Calculated properties

| crystal | symmetry | system | theory | remark | result | experimental value |
|---|---|---|---|---|---|---|
| SnInCu | #10 | - | GGA-PBEsol | - | calculated band gap 0.00 eV | - |
| Nb2TaCN2 | #38 | - | rMS-RPBEl | doubtful: it includes the strain energy of another functional's geometry | formation energy -0.77 eV/atom | - |
| PbLi2GeTeS2Se | #8 | - | HSE | - | highest zone-centre vibration of the computed cell 392.9 cm⁻¹ | - |
| MoPbF6 | #148 | - | GGA-PBEsol | without LO-TO splitting | highest zone-center phonon frequency 601 cm-1 | - |
| TlCu2InCl6 | R-3 | - | GGA-PBEsol | doubtful | hole mass (harmonic mean over directions) 4.094 m_e | - |
| ZrTa2Mg | #99 | - | HSE | - | density of states within about 0.2 eV of the Fermi level 0.884 states/eV per atom | - |
| cubic perovskite barium zirconium oxide | - | - | DFT-LDA | - | volume 14.3 Å³/atom | volume 14.73 Å³/atom (diffraction) |
| In2BBi3 | #8 | - | optB88-vdW | - | volume 28.0 Å³/atom | - |
| GaInFeMn | #47 | - | GGA-PBEsol | - | volume 14.3 Å³/atom | - |
| Ga4N2PAs | #25 | - | HSE | doubtful: it includes the strain energy of another functional's geometry | formation energy -0.21 eV/atom | - |
| YPt2Zn | P4/mmm | - | r²SCAN | - | density 12.92 g/cm³; mean distance to the nearest neighbour 2.881 Å; lattice constant a 4.229 Å; lattice constant c 3.913 Å; mean distance from the Zn site to its 12 nearest neighbours 2.917 Å | - |
| InAl4As2Sb3 | Cm | -1% uniaxial strain along [010] | HSE | without LO-TO splitting | highest zone-center phonon frequency 350 cm-1 | - |
| MgBa2SeO6 | #225 | - | GGA-PBEsol | - | Poisson's ratio (Hill average) 0.242; longitudinal speed of sound in a polycrystal 6.105 km/s; transverse speed of sound in a polycrystal 3.563 km/s; elastic Debye temperature 507.4 K | - |
| Zn3Pd3ZrMg5 | #44 | - | r²SCAN | - | bulk modulus 83 GPa | - |
| ZnNa4P2 | #166 | - | GGA-PBEsol | - | hole mass (harmonic mean over directions) 0.819 m_e; shear modulus (Hill average) 12.97 GPa; Young's modulus (Hill average) 33.30 GPa; elastic constant C11 50.06 GPa; elastic constant C12 12.47 GPa; elastic constant C13 10.25 GPa | - |
| Ga3AsSb2 | #115 | - | r²SCAN | - | lattice constant a 4.234 Å; lattice constant c 17.90 Å; density 5.461 g/cm³; mean distance to the nearest neighbour 2.572 Å | - |